Compound & Space group & System & measured & Functional & Remark & Result \\
\hline
Ti$_{2}$Al$_{3}$ & R$\bar{3}$m & - & - & PET-OMat-S (machine-learned potential) & without LO-TO splitting & top zone-centre optical mode 318 1/cm \\
FeNi$_{3}$ & Pmmm & - & FeNi3 (Pm-3m): volume = 11.14 Å³/atom (diffraction) & DFT-PBE & - & V/N 11.1 A^3/atom \\
Ni$_{3}$IrGe$_{2}$Si$_{2}$ & I4mm & uniaxial [110] strain of -2% & - & DFT-PBE & - & V/N 13.1 A^3/atom \\
ordered InSe$_{0.75}$S$_{0.25}$ & - & 2D slab, strained +0.8% along both in-plane axes & - & DFT-PBEsol & doubtful & valence band maximum below the vacuum level 5.91 eV \\